{"compound": "ScAuGe (scandium gold germanide)", "space_group": "P6_3mc, no. 186", "method": "LAK", "remark": "doubtful", "mean density of states in a window of roughly ±0.2 eV centred on EF [states/eV per atom]": 0.126}
{"compound": "SrZn2N2", "space_group": "P-3m1", "observed": "band gap = 1.6 eV (powder)", "method": "HSE06@PBE", "computed band gap [eV]": 1.78}
{"compound": "intermetallic Ti2CuAl", "space_group": "I4/mmm, no. 139", "method": "PET-MAD-S 1.6 (machine-learned potential)", "ΔHf [eV atom⁻¹]": -0.27}
{"compound": "L21 ScNi2Sn", "method": "PBEsol", "second-order elastic constant C44 [GPa]": 80.80, "VRH Poisson's ratio": 0.323, "aggregate compressional wave velocity VP [km/s]": 5.280, "polycrystalline transverse sound velocity [km/s]": 2.699, "Debye characteristic temperature from elastic data [K]": 367.2}